crystal & symmetry & case & functional & remark & result & experiment \\
\hline
cubic AlCrHfRu & #216 & all spins aligned parallel & r²SCAN & - & maximum spin magnetic moment on a single atom 3.049 Bohr magnetons & - \\
triclinic C$_{12}$H$_{14}$N$_{4}$O$_{6}$Cd & #2 & - & r²SCAN & - & one-third of the trace of the high-frequency dielectric tensor 2.760; n$_{∞}$ (orientational average) 1.661 & - \\
orthorhombic ordered MgS$_{0.2}$Te$_{0.8}$ & #44 & - & GW (G0W0@r2SCAN) & - & computed bandgap energy 3.6 eV & - \\
rhombohedral ordered Ga$_{0.5}$Al$_{0.5}$P & #160 & keeping the GaAlAs$_{2}$ lattice & optB88-vdW & - & harmonic average of the effective mass of holes over crystal directions 0.218 m_0 & - \\
WC-type NNb & - & - & GGA-PBEsol & - & mean atomic volume 11 Å3/atom & volume = 10.44 Å³/atom (diffraction) \\
trigonal Hg$_{3}$STe$_{2}$ & #156 & - & GAM & - & elastic stiffness coefficient c$_{44}$ 9.86 GPa; Poisson's ratio (Voigt–Reuss–Hill average) 0.355; longitudinal sound velocity v$_{l}$ (polycrystalline) 2.472 km s⁻¹; transverse elastic wave velocity in the polycrystal 1.173 km s⁻¹; Debye temperature (elastic) 119.3 K & - \\
tetragonal As$_{2}$Cr$_{3}$O$_{2}$Pb$_{2}$ & #119 & ε$_{biax}$ = -1% in the (001) plane & r²SCAN & doubtful: it relaxed to a cell whose proportions differ from the given one's by over 8% & total magnetic moment per atom 0.4 μ_B/atom & - \\
monoclinic ReSSe$_{5}$W$_{2}$ & #8 & ε$_{biax}$ = +3% in the (001) plane & rev-vdW-DF2 & - & mean atomic volume 21 Å3/atom & - \\
monoclinic CNNaO & #6 & - & HSE & - & onset energy of strong light absorption (abs. coeff. 10/μm) 6.485 eV; reflectivity R(λ = 589 nm) 6.236 %; optical constant n at 589 nm 1.666; extinction coefficient κ (λ = 589 nm) 0.000; optical constant n at 193 nm 2.498; extinction coefficient κ (λ = 193 nm) 0.092 & - \\
hexagonal CdInLa & #186 & - & PBEsol+D3(BJ) & doubtful: it includes the strain energy of another functional's geometry & formation energy -0.5 eV atom⁻¹ & - \\
orthorhombic Sn$_{2}$Y & #63 & ε$_{biax}$ = +1.2% in the (001) plane & r²SCAN & - & DOS within ~0.2 eV of E$_{F}$ 0.431 states/eV per atom; strain energy 2.440 meV per atom; average in-plane normal stress (+ tensile, − compressive) 1.212 GPa & - \\
hexagonal CrPTi & #189 & ε$_{biax}$ = +1.6% in the (0001) plane & HSEsol & - & DOS within ~0.2 eV of E$_{F}$ 0.300 states/eV per atom; strain energy 9.513 meV per atom; average in-plane normal stress (+ tensile, − compressive) 7.683 GPa & - \\
rhombohedral InSeTeY & #160 & - & SevenNet-0 (machine-learned potential) & - & formation energy -1.2 eV atom⁻¹ & - \\
Hg3Zn4Te7 & R3m & R3m order with 14% unlike pairs & GGA-PBEsol & - & relative energy taking the R3m atomic ordering with 43% unlike-species pairs as zero 0.203 meV per atom & - \\
orthorhombic Ge$_{2}$O$_{8}$SiSn & #65 & +1.6% [010] uniaxial strain & r²SCAN & - & mean atomic volume 10 Å3/atom & - \\
tetragonal LiMgRbSe$_{2}$ & #119 & - & SevenNet-0 (machine-learned potential) & without LO-TO splitting & ω$_{max}$(Γ) 311 cm-1 & - \\
monoclinic Pt$_{3}$Se$_{8}$Ta & #12 & +0.8% [001] uniaxial strain & rVV10 & - & mean atomic volume 23 Å3/atom & - \\
hexagonal HInS & #187 & - & WC & - & formation energy 0.1 eV atom⁻¹ & - \\
rhombohedral OTi$_{3}$ & #155 & at 4 GPa & r²SCAN & - & mean atomic volume 13 Å3/atom & OTi3 (P-31c) at ambient pressure: volume = 13.72 Å³/atom (diffraction) \\
cubic FMg$_{6}$NSiSn & #216 & -2.4% [111] uniaxial strain & PET-MAD-S 1.6 (machine-learned potential) & - & strain energy 3.440 meV per atom; uniaxial normal stress (compression negative) -2.872 GPa & - \\
La4AgS7 & C2/m & +1.2% biaxial strain in the (010) plane & r²SCAN & - & maximum distance from La to its first-shell neighbors 3.582 Å; perpendicular strain ε$_{⊥}$ along the (010) normal -0.957 % & - \\
V3Al & Pm-3n & - & r²SCAN & doubtful: the cell's symmetry or starting geometry may have kept it from a lower structure & DOS within ~0.2 eV of E$_{F}$ 1.823 states/eV per atom & - \\
Ca2MnBiO6 & C2/m & - & PBEsol+DMFT & - & largest lasting magnetic moment of any d shell in the paramagnetic regime 3.150 Bohr magnetons; instantaneous d-shell moment (maximum over sites) 3.349 Bohr magnetons & - \\
ScPb2NbO6 & P4/mmm & - & GGA-PBEsol & - & formation energy -2.4 eV atom⁻¹ & - \\